Simulation summary

trigonal CdSnTeO6 in P312, trigonal by HSE06 -> V/N 12.0 Å³/atom
monoclinic Li3Cu2TaO6 in C2/c, monoclinic by r2SCAN -> V/N 9.5 Å³/atom
trigonal YBiCu2S4 in P3m1, trigonal by PBEsol -> theoretical Eg 0.47 eV
orthorhombic Tl2PdBr2Cl2 in Cmmm, orthorhombic by r2SCAN -> Nv*K* at 600 K for a hole density of 10²¹ cm⁻³ 0.5
cubic Na3TeF in Pm-3m, cubic by HSE06+D3 -> V/N 18.9 Å³/atom
orthorhombic PbICl in Pnma, orthorhombic by r2SCAN+rVV10 -> static relative permittivity 71.3
orthorhombic Rb3LuGe3O9 in Pna2_1, orthorhombic by r2SCAN -> ε∞ 2.69, lowest optical phonon frequency ω_opt(Γ) 19 cm⁻¹, max. Gamma-point phonon frequency (incl. LO/TO splitting) 871 cm⁻¹
Ca2BeWN4 in I-4 by PBE -> net spin moment 0.00 μ_B/atom
rhombohedral NiPdTe2 in R3m, rhombohedral by r2SCAN -> net spin moment 0.00 μ_B/atom
orthorhombic CaAgZn in Pnma, orthorhombic by r2SCAN, for the best-conducting or the mean polarisation (remark: above a zero of ε1 at 4.37 eV that is too damped to count) -> lowest plasmon energy (best-conducting or mean polarization) 9.09 eV
trigonal Rb3Nb3O6(BO3)2 in P31m, trigonal by r2SCAN, of the electrons alone, at long wavelengths -> refractive index (RI) 2.023, birefringence 0.070
Li2Ge in P6/mmm by r2SCAN -> V/N 14.8 Å³/atom
tetragonal ScPt5Al2 in I4/mmm, tetragonal by phonons alone in PBEsol, at 300 K -> electron mean free path at 300 K 20.5 nm
HfZrTc in Cmcm by r2SCAN -> ΔEf -0.35 eV per atom
rhombohedral LiPF6 in R-3, rhombohedral by r2SCAN+rVV10 -> ΔEf -3.00 eV per atom; vs observed: formation enthalpy -2296 kJ/mol, or -2.975 eV/atom (298.15 K)
rhombohedral GeSb2Se3S in R3m, rhombohedral by HSE06 -> theoretical Eg (direct) 0.68 eV
delta-LiAlO2 by r2SCAN -> ρ_calc 3.53 g/cm^3, energy above the lowest-energy combination of other phases 31 meV per atom, cohesive energy per atom 5.65 eV per atom; vs observed: density 3.51 g/cm³ (δ)
rhombohedral Y3Mg3N5 in R3m, rhombohedral by r2SCAN -> ρ_calc 4.51 g/cm^3, energy above the lowest-energy combination of other phases 48 meV per atom, cohesive energy per atom 5.21 eV per atom
MgRhH in Pmma by r2SCAN -> intrinsic resistivity at 300 K 12.6 μΩ-cm
orthorhombic LiCe2N3 in Immm, orthorhombic by r2SCAN+rVV10 -> net spin moment 0.00 μ_B/atom
ZnTe by r2SCAN -> rigidity modulus 25 GPa, E-modulus 65 GPa; vs observed: shear modulus 23 GPa (polycrystal, 298 K), Young's modulus 61.1 GPa
tetragonal HgWO4 in I4_1/amd, tetragonal by HSE06 -> V/N 15.2 Å³/atom; vs observed: HgWO4 (C2/c): volume 13.47 Å³/atom (295 K, diffraction)
monoclinic Bi2Be2O5 in C2/c, monoclinic by r2SCAN, of the electrons alone, at long wavelengths -> refractive index (RI) 2.340, birefringence 0.202
NaLiNb2O6 in R3 by r2SCAN, for one domain at 0 K -> magnitude of the longitudinal piezoelectric coefficient d33 along c 11.7 pC/N